[DD-RSH-CAM] Ba3ZnO4 (R-3c), neutral Ba vacancy, 32-atom cell: computed gap between filled and empty levels = 2.748 eV, net spin moment of the cell = 2 μB, largest spin moment on one atom = 0.903 μB
[MACE-MPA-0 (machine-learned potential)] Al2V2O7 (C2/c), (001) surface, 14.5 Å film: surface energy = 0.81 J/m2
[TASK] InPbClI2, nanosheet: ionization potential = 5.91 eV
[hybrid DFT (HSE06)] monoclinic CsK11Ga12H12 (C2/m, #12), intermediate defect pair (remark: doubtful): computed gap between filled and empty levels = 0.075 eV
[hybrid DFT (HSE06)] rock salt uranium monobismuthide: density of states within about 0.4 eV of the Fermi level = 0.205 states/eV per atom, spin polarisation near the Fermi level = 71.52 %, largest spin moment on one atom = 2.828 μB [observed: ordered moment = 3 μB (for U)]
[DFT (r2SCAN)] RbSrSb (P4/nmm), (100) surface, 8.4 Å film: surface energy = 0.42 J/m2
[DFT-LDA] orthorhombic SrCaPd2O6 (Amm2, #38): volume = 11.2 Å³/atom
[CAM-B3LYP] orthorhombic InAlAsSb (Pmn2_1, #31), neutral point defect As(Al), 32-site supercell: computed widest gap near the Fermi level = 2.329 eV, computed gap between filled and empty levels = 2.329 eV
[r2SCAN+D3(BJ)-ATM] tetragonal Ga2SiS (I-42d, #122), (110) face, 7.8-Å-thick slab: electron affinity = 4.05 eV
[DFT (r2SCAN)] orthorhombic TiVO4 (Pmc2_1, #26), neutral point defect Vac(Ti), 24-site supercell (remark: doubtful): largest spin moment on one atom = 0.000 μB
[DFT (r2SCAN)] Ca4Sn3GeN8 (R-3m), neutral Ca vacancy (site 2 of 2), 32-atom cell: mean outward shift of the defect site's first shell of neighbours = 0.069 Å, largest shift of a host atom = 0.086 Å
[DFT (r2SCAN)] Ru5Ni3 (P-6m2), Ag substituting for Ru (site 2 of 3), 20% Ag: density of states within about 0.4 eV of the Fermi level = 1.195 states/eV per atom
[PET-OMAD-S (machine-learned potential)] tetragonal LaRh2P2 (I4/mmm, #139) (remark: without LO-TO splitting): highest zone-center phonon = 365 cm-1
[DFT (r2SCAN)] monoclinic ZrRuSi (Cc, #9), neutral point defect V(Si) (next to 3 Ru and 6 Zr), 36-site supercell: mean outward shift of the defect site's first shell of neighbours = -0.047 Å, largest shift of a host atom = 0.228 Å
[DFT (PBEsol)] RhCo3 (Pm-3m): lattice constant a = 3.569 Å
[hybrid DFT (HSE06)] monoclinic CdZn2O3 (Cc, #9), (010) face, 15.1-Å-thick slab: computed smallest direct gap = 1.942 eV